With SevenNet-0 (machine-learned potential), we obtain for Zr₅Te₄ in I4/m (-1.6% biaxial strain in the (001) plane) a volume of 25.2 Å³/atom. When unstrained Zr5Te4 (I4/m) is measured, the volume is 24.74 Å³/atom (293 K, diffraction).